Simulation summary

cobalt metastannate [#148] by LDA → total magnetic moment per atom 0.60 μB per atom
delafossite PdCoO$_{2}$ [#166], (11-20)-oriented surface, film thickness 4.2 Å by GGA-PBEsol → ⟨d$_{NN}$⟩ 1.855 angstrom, slab thickness between the outermost nuclei 2.790 angstrom, minimum interatomic distance 1.803 angstrom
TaNbN$_{2}$ [#187], neutral missing nitrogen atom, 48 atoms per supercell by AM05 → electronic DOS in a window of about ±0.4 eV centered on the Fermi energy 0.247 states/eV per atom
NbMn [#65], (0 1 0)-oriented surface, film thickness 6.7 Å by LDA → electronic DOS in a window of about ±0.2 eV centered on the Fermi energy 1.254 states/eV per atom, spin polarization near the Fermi level 0.31 %, maximum local spin moment 1.504 μB
Au$_{2}$CuSn [#99], (1 1 0)-oriented surface, film thickness 10.1 Å by r²SCAN (remark: doubtful: it includes the strain energy of another functional's geometry) → E$_{surf}$ 0.52 J/m2
K2WBr5Cl [I4mm, no. 107] by r²SCAN (remark: doubtful: it includes the strain energy of another functional's geometry) → enthalpy of mixing ΔH$_{mix}$ from the Fm-3m end members K$_{2}$WCl$_{6}$ and K$_{2}$WBr$_{6}$ 2.755 meV/atom
pseudobrookite-type magnesium dititanate, (0 0 1)-oriented surface, film thickness 10.1 Å by GGA-PBE → conduction band minimum below the vacuum level 3.93 eV
In2O3 [C2/m] by SevenNet-l3i5 (machine-learned potential) → cell volume per atom 13.8 Å³/atom; vs expt.: In2O3 (R-3c): volume = 12.61 Å³/atom (diffraction)
YScInN$_{3}$ [#47], neutral missing indium atom (site 2 of 2), 24-atom cell, μ$_{i}$ = μ$_{i}$(pure element) by GGA-PBE → formation energy E$_{f}$ 4.98 eV
NbPdSi [Pnma], (001) surface, 7.5 Å film by GGA-PBE → electronic DOS in a window of about ±0.2 eV centered on the Fermi energy 0.847 states/eV per atom
L12-ordered AgAu$_{3}$, copper-on-silver substitution, 1 of 8 replaced by LDA (remark: doubtful: it includes the strain energy of another functional's geometry) → ΔE$_{sub}$ 0.22 eV
SnBiSbTe4 [R3m], sheet, 2 layers by GGA-PBE (remark: doubtful) → conduction band minimum below the vacuum level 4.33 eV
δ′-niobium nitride by PET-OMAD-S (machine-learned potential) → cell volume per atom 10.5 Å³/atom; vs expt.: volume = 10.55 Å³/atom (diffraction)
chalcopyrite AgAlSe2 [I-42d], (110) surface, 8.5 Å film by r²SCAN → ionization potential (IP) 6.02 eV
Al4P3As [Pm] by GGA-PBEsol → formation energy per atom -0.53 eV per atom
CdNi$_{2}$Br$_{6}$ [#12] by LDA → electron effective mass 1.68 m_e